Computed values

| Formula | Symmetry | Case | Method | Remark | Result | measured |
|---|---|---|---|---|---|---|
| ScGe₂SbTe₅ | P3m1 | - | rVV10 | - | directionally averaged hole effective mass (harmonic mean) 0.157 m_e | - |
| K₂Se | P6₃/mmc | at 0.5 GPa | PBE | - | directionally averaged hole effective mass (harmonic mean) 0.588 m_e | - |
| orthorhombic Sb2Se3 | Pnma | +2% biaxial strain in the (100) plane | r²SCAN+D3(BJ) | - | distance from selenium to the furthest atom in its first coordination sphere 2.821 angstrom; ε⊥ (normal to the (100) plane) -1.779 % | - |
| Sn₃SiGe₂ | Imm2 | +2% biaxial strain in the (001) plane | GFN1-xTB (tight binding) | - | mean atomic volume 28.4 Å^3/atom | - |
| NiPdSi2 | Pmc21 | - | PBEsol | - | density of electronic states g(E) within roughly 0.2 eV on either side of the Fermi level 0.265 states/eV per atom | - |
| MoWN₂ | P3m1 | - | PBEsol | doubtful: it includes the strain energy of another functional's geometry | formation energy -0.27 eV/atom | - |
| Na₄Cl₃Br | I4/mmm | +0.75% biaxial strain in the (100) plane | HSE06@PBE | - | calculated lowest direct bandgap 5.868 eV | - |
| GaAlN2 | P3m1 | - | PBE0 | - | calculated lowest direct bandgap 4.718 eV | - |
| CuPbCeO₄ | I4mm | - | SevenNet-0 (machine-learned potential) | - | mean atomic volume 15.5 Å^3/atom | - |
| TiZrMg₂O₆ | P4/mmm | - | rigid-ion Morse (force field) | - | lowest zone-center optical phonon frequency (negative if imaginary) -187.3 cm-1 | - |
| NbCl4 | C2/m | at 1 GPa | PBE+D3(BJ) | - | distance from chlorine to the furthest atom in its first coordination sphere 2.523 angstrom | - |
| Fe₉Ni | P-6m2 | - | LAK | - | density of electronic states g(E) within roughly 0.2 eV on either side of the Fermi level 1.007 states/eV per atom; near-EF spin polarization -77.12 %; maximum spin magnetic moment on a single atom 2.856 μ_B | Fe0.9Ni0.1 (alloy, Im-3m): ordered moment = 2.41 μB (polycrystal, for Fe, 298 K, disordered, neutron scattering) |
| Al₂SeS | P-6m2 | - | PET-OMat-S+D3(BJ) (machine-learned potential) | - | lowest zone-center optical phonon frequency (negative if imaginary) 23.54 cm-1 | - |
| Ag₂Mo₅ | Fmmm | -2.25% biaxial strain in the (001) plane | EAM (force field) | - | mean atomic volume 15.9 Å^3/atom | - |
| layered perovskite Ti₃La₂Na₂O₁₀ | - | +4.5% biaxial strain in the (001) plane | PBEsol | - | mean atomic volume 12.9 Å^3/atom | unstrained Ti3La2Na2O10 (I4/mmm): volume = 12.36 Å³/atom (diffraction) |
| rutile ZnF₂ | P4₂/mnm | +2.4% biaxial strain in the (001) plane, other dimensions held | PBE | - | strain-induced change in total energy 6.381 meV/atom; average in-plane normal stress (+ tensile, − compressive) 3.878 GPa | - |
| WMoS4 | P-6m2 | - | GW (G0W0 from PBE) | - | calculated bandgap 1.26 eV | WMoS4 (alloy, P63/mmc): band gap = 1.4 eV (photoluminescence at ambient conditions) |
| Hg₂SeTe | P-4m2 | - | LDA | - | mean atomic volume 31.0 Å^3/atom | - |
| CuPt₂Fe | Pmmm | -1% uniaxial strain along [010] | EAM (force field) | - | mean atomic volume 12.8 Å^3/atom | - |
| β-GaSe | - | -2.4% biaxial strain in the (0001) plane | PBE+D3(BJ) | - | ε⊥ (normal to the (0001) plane) 1.253 % | - |
| SnF₂ | Fm-3m | on the lattice of PbF2 | HSE06@PBE | - | calculated lowest direct bandgap 4.536 eV | - |
| RuAlTi₂O₆ | R3 | - | SevenNet-0 (machine-learned potential) | - | mean atomic volume 10.0 Å^3/atom | - |
| HfTe₂ | Fd-3m | - | LDA | - | density ρ 8.381 g/cm^3; mean nearest-neighbour distance 2.842 angstrom; lattice constant a 11.12 angstrom; ⟨d⟩ from the Hf site to its 6 NNs 2.842 angstrom | - |
| NiPtCoFe | Pm | - | PBEsol | - | density of electronic states g(E) within roughly 0.4 eV on either side of the Fermi level 1.087 states/eV per atom; near-EF spin polarization -40.78 %; maximum spin magnetic moment on a single atom 2.749 μ_B | - |
| KNaO | F-43m | - | PBE | - | Poisson's ratio (Hill) 0.388 | - |
| ZnPbMgS₃ | P3m1 | - | PBEsol | - | density ρ 5.607 g/cm^3; mean nearest-neighbour distance 2.627 angstrom; lattice constant a 3.766 angstrom; unit-cell parameter c 9.479 angstrom; ⟨d⟩ from the Pb site to its 6 NNs 2.910 angstrom | - |
| AlPO₄ | Pnma | - | r2SCAN | - | directionally averaged hole effective mass (harmonic mean) 1.820 m_e | - |
| Mo₂WTaC₄ | P-6m2 | - | LDA (VWN) | - | calculated bandgap 0.00 eV | - |
| Hf₂CaPbO₆ | P4/mmm | - | PBE | - | mean atomic volume 14.1 Å^3/atom | - |
| B₄P₂AsSb | R3m | - | PET-OMat-S (machine-learned potential) | - | GH 111.9 GPa; VRH-averaged elastic modulus E 260.6 GPa; elastic constant C11 282.6 GPa; elastic constant C12 56.64 GPa; elastic constant C13 42.49 GPa; elastic constant C33 317.1 GPa | - |
| Ga2PAs | Pmn21 | +2% biaxial strain in the (001) plane, other dimensions held | PBEsol+D3 | - | directionally averaged hole effective mass (harmonic mean) 0.121 m_e | - |
| WSTe | P-3m1 | -2.25% biaxial strain in the (0001) plane | SevenNet-0+D3(BJ) (machine-learned potential) | - | lowest zone-center optical phonon frequency (negative if imaginary) 24.21 cm-1 | - |